TiNbGe2Si2 in F222, no. 22, (1 1 0) slab, 4.2 Å thick film / PET-OMAD-S (machine-learned potential) / surface energy 1.47 J/m²
ZrSeTe in R3m, no. 160, 2D slab, 3 monolayers / rSCAN / electron affinity 5.34 eV
Ta2Nb2CN3 in P3m1, (11-20) surface, 4.5 Å film / DFT-PBE / surface energy 2.89 J/m²
YSc2In2N5 in I4mm, (110) surface, 9.4 Å film / revTPSS / calculated smallest direct gap 0.415 eV
FeCoPdNi intermetallic in Pmmm, no. 47 / MS2 / density of states within about 0.4 eV of the Fermi level 0.433 states/eV per atom / spin polarisation near the Fermi level -32.67 % / largest spin moment on one atom 3.016 μB
NbSeTe in Cm, neutral Se-on-Te antisite (site 1 of 3), 27-atom cell / DFT-PBE / density of states within about 0.4 eV of the Fermi level 0.426 states/eV per atom
SrPt5 intermetallic in P6/mmm, no. 191 / DFT-PBE / volume 19.1 Å³ per atom [observed: volume = 18.35 Å³/atom (diffraction)]
TiAl2 intermetallic in Cmmm, no. 65 / PET-MAD-S 1.6 (machine-learned potential) / formation energy -0.47 eV per atom
indium aluminum antimonide (InAl2Sb3) in P3m1, no. 156 / HSE06@PBE / calculated widest gap near the Fermi level 1.075 eV / calculated gap between filled and empty levels 1.075 eV
ZrTi3N4 in C2/m / DFT-PBEsol / density of states within about 0.2 eV of the Fermi level 0.419 states/eV per atom
yttrium nickel bismuth antimonide (Y2Ni2BiSb) in R3m, no. 160, (11-20) slab, 4.5 Å thick film / DFT-PBEsol / mean distance to the nearest neighbour 2.531 Å / distance between the film's outermost nuclei 2.558 Å / shortest distance between two atoms 2.457 Å
B20 NiSi, (0 0 1) slab, 11.2 Å thick film / DFT-PBEsol / work function 4.78 eV [observed: NiSi (Pnma): work function = 4.82 eV]
Ge6SiC in P3m1, no. 156, In on the Ge site (In_Ge) (site 3 of 6), 1 of 24 replaced / DFT-PBEsol / density of states within about 0.4 eV of the Fermi level 0.147 states/eV per atom
ZrSnSe4 in P2/m, P substituting for Se (next to 2 Sn and 1 Zr), 1 in 16 / MACE-MPA-0 (machine-learned potential) (remark: doubtful: it includes the strain energy of another functional's geometry) / substitution energy 1.67 eV
ordered Mo0.5W0.5O3 in P4mm, no. 99 / DFT-PBE / calculated gap between filled and empty levels 0.198 eV / calculated widest gap near the Fermi level 0.202 eV
Na2LaLuS4 in C2/m, (010) surface, 10.1 Å film / PET-OMat-S+D3(BJ) (machine-learned potential) / surface energy 1.01 J/m²
Hf3Zr3Al2N2 in Amm2, Ga substituting for Al (site 1 of 2), 25% Ga / DFT-PBEsol / lattice constant a 8.835 Å / lattice constant b 3.316 Å / lattice constant c 11.35 Å / mean distance from the doped site to its 8 nearest neighbours 2.845 Å / change in volume per atom -0.498 %
W2Mo2S3Se5 in P3m1, no. 156 / rVV10 / lattice constant a 3.300 Å / lattice constant c 25.77 Å
SnSi5C6 in P3m1, no. 156, neutral Si vacancy defect (Vac_Si) (site 3 of 5), 36-atom simulation cell, with respect to the elemental phases / MACE-MPA-0 (machine-learned potential) / formation energy 5.69 eV
tantalum niobium nitride (Ta2NbN3) in P-62m, no. 189 / PET-OMat-S (machine-learned potential) / volume 11.6 Å³ per atom
copper iron selenide (CuFeSe2) in P-42m, no. 111, neutral antisite Fe on the Cu sublattice (Fe_Cu) (10-fold site), 32 atoms per supercell / DFT-PBEsol / density of states within about 0.4 eV of the Fermi level 0.445 states/eV per atom / spin polarisation near the Fermi level -0.61 % / net spin moment of the cell 2.865 μB / largest spin moment on one atom 2.801 μB
molybdenum tungsten vanadium sulfide (MoW2VS8) in Pmm2, no. 25 / GFN1-xTB (tight binding) (remark: doubtful: it relaxed to a cell whose proportions differ from the given one's by over 8%) / bulk modulus 53 GPa
Sn2GeSeTe2 in P21/m, (010) surface, 8.7 Å film / PW91 / ionization potential 4.49 eV
α-cristobalite GeO2, (0 0 1) slab, 11.0 Å thick film / DFT-PBE / surface energy 1.41 J/m²